[HSE06] wurtzite InAs (P63mc), at 2 GPa: calculated energy gap = 0.40 eV; vs lab value: InAs (wurtzite, P63mc): band gap 0.44 eV (nanostructure, 300 K, polarized photocurrent spectroscopy)
[HSE06@PBE] Y₃GaO₆ (R3): calculated energy gap = 5.98 eV; vs lab value: Y3GaO6 (Cmc21): band gap 5.49 eV (powder, UV-visible absorption)
[HSE06] GaAlN2 (P3m1), -0.5% biaxial strain in the (0001) plane: calculated energy gap = 4.16 eV
[PBE0] InAlSb₂ (F4̄3m): calculated energy gap = 1.98 eV
[PBEsol] Eu3Pt4In4 (I-43m), on the lattice of Eu3Ni4In4: calculated energy gap = 0.00 eV
[PW91] Sc₂InN₃ (C2/m), C2/m-ordered, unlike-pair fraction 44%: calculated energy gap = 1.19 eV
[LDA] K₂Ag₂SeTe (P4mm), under uniaxial strain of +2.4% in the [001] direction: calculated energy gap = 0.31 eV
[PBE0] BaTiO3 (Amm2), +2.4% biaxial strain in the (001) plane, other dimensions held: calculated energy gap = 4.43 eV; vs lab value: unstrained BaTiO3 (tetragonal, P4mm): band gap 3.2 eV (approximate)
[HSE06] CuGaBr4 (P2/m): calculated energy gap = 1.56 eV
[LDA+SOC] TiSnS₄ (P3m1): calculated energy gap = 0.32 eV
[PBE] Ge₃Si₃N₈ (Imm2), under uniaxial strain of +2.25% in the [100] direction: calculated energy gap = 2.00 eV
[PBE0@PBE] HfSnO4 (I41/a): calculated energy gap = 5.55 eV
[HSE06@PBE] MgZnO₂ (P6̄m2), +1.6% [0001] uniaxial strain, lateral dimensions fixed: calculated energy gap = 3.00 eV; vs lab value: Mg0.5Zn0.5O (alloy): band gap 4.5 eV (film)
[SCAN] LiH (Fm-3m): calculated energy gap = 3.60 eV
[HSE06@PBE] CsAuSe (Cmcm): calculated energy gap = 2.56 eV
[LAK] SnSiC₂ (Pmm2): calculated energy gap = 0.00 eV